Computed values

Compound	Space group	System	Method	Remark	Result	expt.
Ca2Ir2In intermetallic	Immm	-	r²SCAN	-	density of states within about 0.4 eV of the Fermi level 0.464 states/eV per atom	-
SrCaMg2Cu4 intermetallic	P4/mmm	2 + 2 superlattice	r²SCAN	-	density of states within about 0.4 eV of the Fermi level 0.412 states/eV per atom	-
zirconium germanide Zr2Ge	I4/mcm	-	GGA-PBEsol	-	density of states within about 0.4 eV of the Fermi level 0.580 states/eV per atom; shear modulus (Hill average) 90.03 GPa; Young's modulus (Hill average) 219.3 GPa; elastic constant C11 230.4 GPa; elastic constant C12 73.12 GPa; elastic constant C13 79.27 GPa	-
MoIr2Ga intermetallic	P4/mmm	-	r²SCAN	-	density of states within about 0.4 eV of the Fermi level 0.397 states/eV per atom	-
iron ruthenium silicide FeRuSi4	P4/mmm	1 + 1 superlattice	GGA-PBEsol	-	density of states within about 0.4 eV of the Fermi level 0.352 states/eV per atom	-
calcium iridium platinum silicide CaIrPtSi2	P4/nmm	-	optB86b-vdW	-	density of states within about 0.4 eV of the Fermi level 0.368 states/eV per atom	-
Rh3Ni intermetallic	Pm-3m	-	GGA-PBEsol	doubtful	density of states within about 0.4 eV of the Fermi level 1.485 states/eV per atom; largest spin moment on one atom 0.784 μB	-
RhPt2Al2 intermetallic	Cmmm	-	WC	-	density of states within about 0.4 eV of the Fermi level 0.271 states/eV per atom	-
calcium hafnium titanium antimonide Ca2HfTiSb4	P21/m	2 + 2 superlattice	vdW-DF	-	density of states within about 0.4 eV of the Fermi level 0.385 states/eV per atom	-
palladium nickel germanide PdNiGe	P4/nmm	-	LAK	-	density of states within about 0.4 eV of the Fermi level 0.204 states/eV per atom	-
manganese iron lead germanide Mn4Fe2Pb3Ge3	Pmmm	1 + 1 superlattice	GGA-PBEsol	-	density of states within about 0.4 eV of the Fermi level 0.584 states/eV per atom; spin polarisation near the Fermi level -15.28 %; largest spin moment on one atom 2.124 μB	-
D03 Fe3Ga	Fm-3m	-	r²SCAN+SOC	-	density of states within about 0.4 eV of the Fermi level 0.748 states/eV per atom; largest spin moment on one atom 2.521 μB; largest orbital moment on one atom, in size 0.071 μB	ordered moment 2.5 μB (for Fe)
MnIrPt2 intermetallic	P4/mmm	-	HSE	not the ground state	density of states within about 0.4 eV of the Fermi level 0.514 states/eV per atom; spin polarisation near the Fermi level 20.89 %; largest spin moment on one atom 4.212 μB	-
CaYPd4Si2P2	P4mm	1 + 1 superlattice	GGA-PBEsol	doubtful: the k-mesh, or the interpolation on it, may be too coarse	density of states within about 0.4 eV of the Fermi level 0.423 states/eV per atom	-
CrRh5	P4/mmm	-	LAK	-	density of states within about 0.4 eV of the Fermi level 1.138 states/eV per atom	-
UCo2Pt2Sn intermetallic	Imm2	1 + 1 superlattice	DFT-LDA	-	density of states within about 0.4 eV of the Fermi level 1.428 states/eV per atom; spin polarisation near the Fermi level 40.59 %; largest spin moment on one atom 1.046 μB	-